DFT results

[r2SCAN] Hf₃Ta₂Ge₃C in I4̄2m, no. 121: mean atomic volume = 16.9 A^3/atom
[r2SCAN+rVV10] LaYAg₂As₄ in Cm, no. 8: mean atomic volume = 21.4 A^3/atom
[r2SCAN+U] Li4Fe3CrO8 in C2/m: mean atomic volume = 9.0 A^3/atom
[r2SCAN] LiB₄F₁₃ in P1, no. 1: mean atomic volume = 14.2 A^3/atom
[r2SCAN+rVV10] Pb3Hg2Br6 in C2/m: mean atomic volume = 30.7 A^3/atom
[HSE06] PdGeF6 in R-3: mean atomic volume = 13.4 A^3/atom
[r2SCAN] Ag₂Nb₄O₁₁ in P1̄, no. 2: mean atomic volume = 13.3 A^3/atom; vs experiment: Ag2Nb4O11 (Cc): volume = 12.12 Å³/atom (diffraction)
[PBE0] PbCO₃ (lead carbonate) in R3̄c, no. 167: mean atomic volume = 15.0 A^3/atom; vs experiment: PbCO3 (Pnma): volume = 13.50 Å³/atom (diffraction)